crystal; system; functional; volume [Å³/atom]; expt.
sphalerite-type CdTe; +1% isotropic strain within the (001) plane; LDA; 33; unstrained CdTe (F-43m): volume 34.01 Å³/atom (diffraction)